Within PET-MAD-S 1.6 (machine-learned potential), Ta$_{2}$InC in P6$_{3}$/mmc is found to have a cell volume per atom of 15.5 Å3/atom.

CsCl-type LaZn in Pm-3m was studied in WC, where its cell volume per atom equals 25.1 Å3/atom. When LaZn (Pm-3m) is measured, the volume is 26.37 Å³/atom (diffraction).

FeCoB$_{2}$ in I$\bar{4}$m2 ((001) plane strained biaxially by -1.5%) was studied in MACE-MPA-0 (machine-learned potential), where its cell volume per atom equals 7.7 Å3/atom.

Within PET-OMat-S (machine-learned potential), ZrSn$_{3}$O$_{8}$ in P$\bar{4}$m2 is found to have a cell volume per atom of 14.3 Å3/atom.